Ta3Ba2RbO10 [P4/mmm, tetragonal]; r2SCAN; calculated band gap E_g 2.51 eV
CdNa2Se2 [Ibam, orthorhombic]; HSE06; calculated band gap E_g 2.19 eV
MnS [Pbcm, orthorhombic]; HSE06; calculated band gap E_g 2.78 eV
SrCa4Se5 [I4/mmm]; HSE06; calculated band gap E_g 2.94 eV
PbLiOCl [C2/m, monoclinic]; an optimally tuned hybrid with spin-orbit coupling; calculated band gap E_g 4.65 eV
HgAgNa2F7 [Imma, orthorhombic]; HSE06; calculated band gap E_g 2.28 eV
Ni2ScSb [Fm-3m, cubic]; r2SCAN; calculated band gap E_g 0.00 eV
ZnBaO2 [P3121, trigonal]; HSE06; calculated band gap E_g 3.98 eV
orthorhombic InS, start: r²SCAN; GW (G0W0@r2SCAN); calculated band gap E_g 1.89 eV; vs experiment: band gap = 1.9 eV (single crystal, 300 K, optical measurements)
Be2KCsO3 [C2/m, monoclinic]; r2SCAN+rVV10; calculated band gap E_g 2.64 eV
RhMgCaH5 [P4/nmm, tetragonal]; evGW0; calculated band gap E_g 1.29 eV
WNa2O4 [Fddd, orthorhombic]; HSE06; calculated band gap E_g 5.92 eV